Computed values

compound & space group & system & observed & method & remark & result \\
\hline
cubic FeTiCaSrO$_6$ & F$\bar{4}$3m, No. 216 & at the lattice parameters of SrCaZrFeO$_6$ & - & PBE & doubtful & density of states within about 0.2 eV of the Fermi level 0.377 states/eV per atom; spin polarisation near the Fermi level -8.62 %; largest spin moment on one atom 2.650 μB \\
cubic InSe & F$\bar{4}$3m, No. 216 & - & - & optB88-vdW & - & density of states within about 0.2 eV of the Fermi level 0.593 states/eV per atom; mean Fermi velocity 4.788 10⁵ m/s \\
fluorite-type Al2Cu & Fm-3m & at 10 GPa & - & WC & - & density of states within about 0.2 eV of the Fermi level 0.270 states/eV per atom; mean Fermi velocity 11.50 10⁵ m/s \\
tetragonal SnSi$_5$ & I$\bar{4}$m2, No. 119 & - & - & HSE06@PBE & - & computed band gap 0.8 eV \\
hexagonal ordered Ta$_{0.5}$Nb$_{0.5}$C & P$\bar{6}$m2, No. 187 & at the lattice parameters of TaNbN$_2$ & - & PBEsol & - & lowest optical phonon at the zone centre (negative if imaginary) 144.5 cm⁻¹ \\
In2AsSb & R3m & - & - & PBEsol & - & lattice constant a 4.463 Å; lattice constant c 43.70 Å; density 5.635 g/cm³; mean distance to the nearest neighbour 2.699 Å; shortest distance from In to its first shell of neighbours 2.633 Å; longest distance from In to its first shell of neighbours 2.828 Å \\
monoclinic AgHgPd$_2$ & C2/m, No. 12 & - & - & PBEsol & - & volume 16 Å³ per atom \\
Ir7Pt & Cmmm & +2.4% biaxial strain in the (010) plane & - & PBEsol & - & volume 15 Å³ per atom \\
tetragonal SnIn$_2$Ag$_2$Sb & P$\bar{4}$m2, No. 115 & - & - & PBEsol & - & density of states within about 0.2 eV of the Fermi level 0.374 states/eV per atom \\
MgIn3 & I4/mmm & - & - & PBEsol & - & density of states within about 0.2 eV of the Fermi level 0.436 states/eV per atom; mean Fermi velocity 12.15 10⁵ m/s \\
monoclinic Mn$_4$ZnNiO$_8$ & C2/m, No. 12 & - & - & r2SCAN & - & largest spin moment on one atom 3.800 μB \\
rhombohedral AlCu$_2$Ag$_2$ & R3m, No. 160 & biaxial ε$_∥$ = -0.8%, (0001) plane & - & r2SCAN & - & density of states within about 0.2 eV of the Fermi level 0.274 states/eV per atom \\
β-Sn-type InSb & - & - & InSb (F-43m): volume 33.98 Å³/atom (diffraction) & PET-OMAD-S (machine-learned potential) & - & volume 27 Å³ per atom \\
rhombohedral TiPrO$_3$ & R$\bar{3}$c, No. 167 & biaxial ε$_∥$ = +1%, (0001) plane & unstrained TiPrO3 (phase not stated): ordered moment 1.35 μB (for Pr, 7 K, neutron diffraction) & PBE & - & density of states within about 0.2 eV of the Fermi level 1.211 states/eV per atom; spin polarisation near the Fermi level 73.03 %; largest spin moment on one atom 2.179 μB; energy relative to the unstrained cell 2.296 meV/atom; mean in-plane stress, positive in tension 3.084 GPa \\
tetragonal SnTiBa$_2$O$_6$ & P4/mmm, No. 123 & - & - & PBE & - & electron effective mass 0.69 electron masses \\
trigonal Ga$_3$Sc$_2$BiN$_6$ & P3m1, No. 156 & - & - & PBEsol & - & hole mass (harmonic mean over directions) 0.522 m_e \\
monoclinic In$_6$Se$_5$S & Cm, No. 8 & - & - & PET-OMat-S+D3(BJ) (machine-learned potential) & - & formation energy -0.5 eV per atom \\
tetragonal Al$_5$Cu$_2$Ni$_3$ & P4/mmm, No. 123 & -1.5% strain applied along the [110] axis & - & PET-OMat-S (machine-learned potential) & - & volume 12 Å³ per atom \\
trigonal AlGaNAs & P3m1, No. 156 & at the lattice parameters of GaAlNP & - & r2SCAN & - & mean distance to the nearest neighbour 2.022 Å; mean distance from the As site to its 4 nearest neighbours 2.315 Å \\
trigonal Sn$_2$CuPd & P$\bar{3}$m1, No. 164 & - & - & SevenNet-0 (machine-learned potential) & without LO-TO splitting & highest zone-center phonon 206 cm⁻¹ \\
ordered In$_{0.5}$Ga$_{0.5}$Te & - & isolated sheet & - & rSCAN & doubtful & electron affinity 4.0 eV \\
tetragonal TiSrO$_3$ & - & - & volume 11.84 Å³/atom (diffraction) & rigid-ion Morse (force field) & doubtful & volume 12 Å³ per atom \\
orthorhombic ordered GaP$_{0.375}$As$_{0.625}$ & Amm2, No. 38 & - & - & r2SCAN & - & volume 22 Å³ per atom \\
hexagonal ZnCaO$_2$ & P$\bar{6}$m2, No. 187 & - & - & PBE & - & hole mass (harmonic mean over directions) 1.171 m_e; shear modulus (Hill average) 34.36 GPa; Young's modulus (Hill average) 92.57 GPa; elastic constant C11 130.5 GPa; elastic constant C12 100.9 GPa \\